Simulation summary

formula	symmetry	system	experiment	method	remark	result
BaZrN2	P4/nmm, no. 129	-	band gap 1.97 eV (polycrystal, optical absorption edge)	GAM	-	calculated electronic band gap 1.3 eV
Cs2ZrBr5I	I4mm, no. 107	under biaxial strain of -1.6% in the (100) plane	-	r2SCAN	-	c-axis length 10.97 angstrom; density 4.296 g cm⁻³; mean NN distance 2.940 angstrom; minimum distance from I to its nearest neighbors 2.885 angstrom; maximum distance from I to its first-shell neighbors 2.885 angstrom; lattice strain Δd/d_0 of the (100) planes 1.234 %
Na2CaSnCl6	R3, no. 146	-	-	PBEsol	-	low-frequency dielectric constant 10
La2Se3 (dilanthanum triselenide)	R-3c, no. 167	-	-	PBEsol	-	lowest ω_opt(Γ) (< 0 if imaginary) 44.10 cm-1; ⟨ε_∞⟩ 6.917; n_∞ (orientational average) 2.630; optical anisotropy Δn (n_e − n_o) -0.037
BaIn2S2Se2	Cccm	-	-	PBEsol	-	conduction-band effective mass 0.25 mₑ
KCoO2	P4/nmm, no. 129	under biaxial strain of -2% in the (001) plane	-	HSE06	not the ground state	lowest ω_opt(Γ) (< 0 if imaginary) 105.4 cm-1
WV3N4	Cmm2	-	-	PBEsol	-	atomic volume 9 Å^3/atom
BaPdGaSi2	I4mm, no. 107	-	-	PET-OMAD-S (machine-learned potential)	-	isotropic shear modulus μ (Hill approximation) 38.61 GPa; E_VRH 98.76 GPa; c11 121.9 GPa; c12 49.38 GPa; c13 52.70 GPa; c33 117.4 GPa